DFT results

According to GGA-PBE, YAH (YAlO₃) has a cell volume per atom of 12.0 Å³/atom. In the lab, it shows a volume of 12.34 Å³/atom (diffraction).

According to Tersoff (force field), trigonal SiC in #156 has a cell volume per atom of 10.4 Å³/atom. Measurements on SiC (R3m) find a volume of 10.33 Å³/atom (diffraction).

According to GGA-PBE, hexagonal SrMnO₃ in #194 (spin-polarized, FM) has a cell volume per atom of 12.7 Å³/atom.

According to PET-MAD-S 1.6 (machine-learned potential), monoclinic Zr₃TiPt₄Si₄ in #6 (+1% isotropic strain within the (001) plane) has a cell volume per atom of 16.2 Å³/atom.